Computed values

When triclinic (PBrCl$_{2}$)(POCl$_{3}$) in No. 2 is calculated with r²SCAN+D4, the cell volume per atom is 27 Å³/atom.

Measurements on CeOsSi (P4/nmm) find a volume of 20.02 Å³/atom (diffraction). We ran r²SCAN on tetragonal CeOsSi in No. 129 and found that its cell volume per atom is 20 Å³/atom.

When cubic K$_{2}$Pb$_{2}$S$_{3}$ in No. 199 is calculated with r²SCAN, the formation energy per atom is -1.0 eV/atom.

We ran r²SCAN on Tl4SnSe2S2 in P-1 and found that its D$_{calc}$ is 6.82 g/cc, its ΔE vs. competing phases is 6 meV per atom and its atomization energy per atom is 3.01 eV/atom.